DFT results

At the PBEsol level, Ni2In-type CaH2 (space group P63/mmc) (P63/mmc symmetry prior to optimization) shows a photon energy at which the absorption coefficient reaches 10 μm⁻¹ of 2.244 eV, a reflectivity at 589 nm of 24.97 %, a refractive index at 589 nm of 2.982, an extinction coefficient at 589 nm of 0.202, a refractive index at 193 nm of 1.267 and an extinction coefficient at 193 nm of 1.498.
In experiments on NpOI (P4/nmm), a = 4.051, c = 9.193 Å (diffraction). According to rVV10, tetragonal NpOI (space group P4/nmm) has a unit cell dimension a of 4.065 Å, a c-axis lattice parameter of 9.074 Å, a mass per unit volume of 8.416 g/cm³ and an average nearest-neighbor distance of 2.703 Å.
According to HSE06, tetragonal Mg3Sc4Al (space group P4/mmm) has a computed energy gap of 0.0 eV.
At the MACE-MPA-0 (machine-learned potential) level, orthorhombic Sr12Ag2MgIn (space group Cmmm) shows an atomic volume of 44 Å³ per atom.
At the r2SCAN level, LaNiRuGe2 (space group P4/nmm) (on the lattice of LaNiRuSn2) shows a density of states N(E) averaged over approximately EF ± 0.2 eV of 0.530 states/eV per atom.
According to HISS, C6H6S6 (space group P21/c) (at 3 GPa) has a computed direct band gap of 3.820 eV.
According to SOGGA, tetragonal FeAu9Cu2 (space group P4/mmm) (lattice fixed to that of FePt9Cu2) has a magnetic moment per atom of 0.2 μB per atom.
According to PBEsol+U, thortveitite-type Mn2V2O7 has a softest optical mode frequency at q = 0 (negative if unstable) of 76.84 cm^-1.